Within DFT-LDA, rock-salt calcium sulphide [Fm-3m] is found to have a Voigt–Reuss–Hill shear modulus of 45.46 GPa, a Hill Young's modulus EH of 111.5 GPa, a C11 of 156.2 GPa, a C12 of 23.77 GPa, a C44 of 35.20 GPa and a ν_VRH of 0.226.
delafossite cuprous aluminate [R-3m] was studied in PET-OMat-S (machine-learned potential), where its Voigt–Reuss–Hill shear modulus equals 74.34 GPa, its Hill Young's modulus EH equals 194.0 GPa, its C11 equals 279.0 GPa, its C12 equals 70.86 GPa, its C13 equals 81.66 GPa and its C33 equals 526.9 GPa.
ScRh [R-3m] was studied in PET-OMAD-S (machine-learned potential), where its Voigt–Reuss–Hill shear modulus equals 50.32 GPa, its Hill Young's modulus EH equals 134.8 GPa, its C11 equals 193.7 GPa, its C12 equals 112.1 GPa, its C44 equals 57.92 GPa and its ν_VRH equals 0.339.
Within DFT (PBEsol), rock-salt SrTe [Fm-3m] is found to have a Voigt–Reuss–Hill shear modulus of 21.93 GPa, a Hill Young's modulus EH of 54.63 GPa, a C11 of 86.64 GPa, a C12 of 10.35 GPa and a C44 of 14.87 GPa.
RuMoWTa [F-43m] was studied in MACE-MPA-0 (machine-learned potential), where its Voigt–Reuss–Hill shear modulus equals 94.54 GPa, its Hill Young's modulus EH equals 256.1 GPa, its C11 equals 416.8 GPa, its C12 equals 232.2 GPa, its C44 equals 96.05 GPa and its ν_VRH equals 0.355.
CaAl2Si2 [P-3m1] was studied in PET-OMAD-S (machine-learned potential), where its Voigt–Reuss–Hill shear modulus equals 35.30 GPa, its Hill Young's modulus EH equals 88.29 GPa, its C11 equals 124.8 GPa, its C12 equals 42.72 GPa, its C13 equals 34.95 GPa and its C33 equals 74.72 GPa.
AlScN2 [P3m1] was studied in PET-OMAD-S (machine-learned potential), where its Voigt–Reuss–Hill shear modulus equals 65.65 GPa, its Hill Young's modulus EH equals 173.4 GPa, its C11 equals 263.8 GPa, its C12 equals 122.0 GPa, its C13 equals 121.2 GPa and its C33 equals 203.6 GPa.
Within PET-OMAD-S (machine-learned potential), RbO2 [I4/mmm] is found to have a Voigt–Reuss–Hill shear modulus of 7.13 GPa, a Hill Young's modulus EH of 19.71 GPa, a C11 of 36.41 GPa, a C12 of 31.68 GPa, a C13 of 8.70 GPa and a C33 of 81.67 GPa.
YSeH [P-6m2] was studied in DFT (PBEsol), where its Voigt–Reuss–Hill shear modulus equals 70.62 GPa, its Hill Young's modulus EH equals 168.2 GPa, its C11 equals 183.2 GPa, its C12 equals 51.03 GPa and its C13 equals 38.90 GPa.
In experiments on CsBr (CsCl structure, Pm-3m), the Poisson's ratio is 0.266 (293 K, Hill average of single-crystal constants, ultrasonic pulse). In experiments on CsBr (cubic, Pm-3m), the shear modulus is 8.8 GPa (293 K, polycrystal average from single-crystal data) and the Young's modulus is 23 GPa (293 K, polycrystal average from single-crystal data). rock-salt cesium bromide [Fm-3m] was studied in PET-OMAD-S (machine-learned potential), where its Voigt–Reuss–Hill shear modulus equals 5.51 GPa, its Hill Young's modulus EH equals 14.36 GPa, its C11 equals 28.60 GPa, its C12 equals 3.80 GPa, its C44 equals 2.98 GPa and its ν_VRH equals 0.302.
Within PET-OMAD-S (machine-learned potential), GaScAl2N4 [R-3m] is found to have a Voigt–Reuss–Hill shear modulus of 161.8 GPa, a Hill Young's modulus EH of 393.9 GPa, a C11 of 485.6 GPa, a C12 of 126.7 GPa, a C13 of 84.01 GPa and a C33 of 531.2 GPa.
Experimentally, unstrained GaN (P63mc) has a shear modulus of 118 GPa and a Poisson's ratio of 0.183 (298 K). Experimentally, unstrained GaN (wurtzite, P63mc) has a Young's modulus of 287 GPa and a longitudinal speed of sound of 8 km/s. Within DFT (PBEsol), wurtzite GaN [P63mc] (+0.8% biaxial strain in the (11-20) plane) is found to have a Voigt–Reuss–Hill shear modulus of 106.6 GPa, a Hill Young's modulus EH of 267.2 GPa, a ΔE vs. the undeformed cell of 1.323 meV per atom, a ν_VRH of 0.254 and a longitudinal sound velocity vl (polycrystalline) of 7.307 km s⁻¹.
In experiments on unstrained GeTe (R3m), the shear modulus is 23.4 GPa (ultrasonic pulse-echo time of flight) and the Young's modulus is 50.9 GPa (resonant ultrasound spectroscopy at room temperature). rhombohedral germanium monotelluride ((0001) in-plane biaxial strain of -2.4%) was studied in DFT (PBEsol), where its Voigt–Reuss–Hill shear modulus equals 34.66 GPa, its Hill Young's modulus EH equals 83.16 GPa, its C11 equals 107.4 GPa, its C12 equals 19.55 GPa, its C13 equals 29.82 GPa and its C33 equals 56.28 GPa.
Within DFT (PBEsol), GaAlP2 [R3m] is found to have a Voigt–Reuss–Hill shear modulus of 49.22 GPa, a Hill Young's modulus EH of 124.1 GPa, a C11 of 161.2 GPa, a C12 of 53.86 GPa and a C13 of 44.25 GPa.
AlRu2W [Fm-3m] was studied in PET-OMAD-S (machine-learned potential), where its Voigt–Reuss–Hill shear modulus equals 59.03 GPa, its Hill Young's modulus EH equals 164.6 GPa, its C11 equals 281.2 GPa, its C12 equals 248.5 GPa, its C44 equals 128.6 GPa and its ν_VRH equals 0.394.
Experiment gives ZrC (Fm-3m) at ambient pressure a shear modulus of 172 GPa (single crystal, 298 K) and a C12 of 98.7 GPa (single crystal, 298 K, carbon-deficient, ZrC0.89 to ZrC0.94). Experiment gives ZrC (cubic, Fm-3m) at ambient pressure a Young's modulus of 406.7 GPa (ceramic, ASTM E1876 dynamic Young's modulus measurement). Experiment gives ZrC (face-centred cubic, Fm-3m) at ambient pressure a Poisson's ratio of 0.2. Experiment gives ZrC (rock salt, Fm-3m) at ambient pressure a C11 of 472 GPa (single crystal) and a C44 of 159.3 GPa (single crystal). Within PET-OMAD-S (machine-learned potential), B1 zirconium monocarbide (pressure: 16 GPa) is found to have a Voigt–Reuss–Hill shear modulus of 167.5 GPa, a Hill Young's modulus EH of 418.9 GPa, a C11 of 624.8 GPa, a C12 of 106.8 GPa, a C44 of 124.2 GPa and a ν_VRH of 0.250.
Within MACE-MPA-0 (machine-learned potential), Zr2NbCN2 [I4mm] is found to have a Voigt–Reuss–Hill shear modulus of 134.7 GPa, a Hill Young's modulus EH of 345.3 GPa, a C11 of 449.6 GPa, a C12 of 216.5 GPa, a C13 of 131.9 GPa and a C33 of 515.1 GPa.
As measured, unstrained ZnSe (F-43m) has a shear modulus of 29.1 GPa and a Young's modulus of 70 GPa. As measured, unstrained ZnSe (zinc blende, F-43m) has a Poisson's ratio of 0.28. zinc-blende ZnSe [F-43m] ((110) in-plane biaxial strain of +1%) was studied in DFT (PBEsol), where its Voigt–Reuss–Hill shear modulus equals 28.66 GPa, its Hill Young's modulus EH equals 74.53 GPa, its ΔE vs. the undeformed cell equals 1.228 meV per atom, its mean biaxial stress (tension positive) equals 1.149 GPa and its ν_VRH equals 0.300.
Within DFT (PBEsol), Ge3Si [P-4m2] ((001) in-plane biaxial strain of +3%) is found to have a Voigt–Reuss–Hill shear modulus of 48.75 GPa, a Hill Young's modulus EH of 115.9 GPa, a C11 of 127.9 GPa, a C12 of 17.12 GPa, a C13 of 41.89 GPa and a C33 of 100.6 GPa.
zinc-blende aluminium phosphide was studied in DFT-LDA, where its Voigt–Reuss–Hill shear modulus equals 47.00 GPa, its Hill Young's modulus EH equals 120.0 GPa, its C11 equals 131.7 GPa, its C12 equals 68.59 GPa and its C44 equals 61.38 GPa.
KRbTe [F-43m] was studied in DFT (PBEsol), where its Voigt–Reuss–Hill shear modulus equals 6.02 GPa, its Hill Young's modulus EH equals 15.71 GPa, its highest zone-center phonon frequency of the computed cell equals 95.94 cm-1, its excess enthalpy over a mechanical mixture of Fm-3m K2Te and Fm-3m Rb2Te equals 6.587 meV per atom, its ν_VRH equals 0.305 and its longitudinal sound velocity vl (polycrystalline) equals 2.697 km s⁻¹.
HfZrTi2N4 [I-4m2] was studied in PET-MAD-S 1.6 (machine-learned potential), where its Voigt–Reuss–Hill shear modulus equals 140.8 GPa, its Hill Young's modulus EH equals 351.9 GPa, its C11 equals 525.0 GPa, its C12 equals 89.93 GPa, its C13 equals 90.31 GPa and its C33 equals 521.7 GPa.
Within PET-MAD-S 1.6 (machine-learned potential), GaRuLa [P4/nmm] is found to have a Voigt–Reuss–Hill shear modulus of 27.49 GPa, a Hill Young's modulus EH of 68.45 GPa, a C11 of 124.8 GPa, a C12 of 60.13 GPa, a C13 of 19.17 GPa and a C33 of 39.96 GPa.
AlB2N2P [I-4m2] ((001) in-plane biaxial strain of -2.4%) was studied in DFT (PBEsol), where its Voigt–Reuss–Hill shear modulus equals 171.3 GPa, its Hill Young's modulus EH equals 416.7 GPa, its C11 equals 526.2 GPa, its C12 equals 45.27 GPa and its C13 equals 150.9 GPa.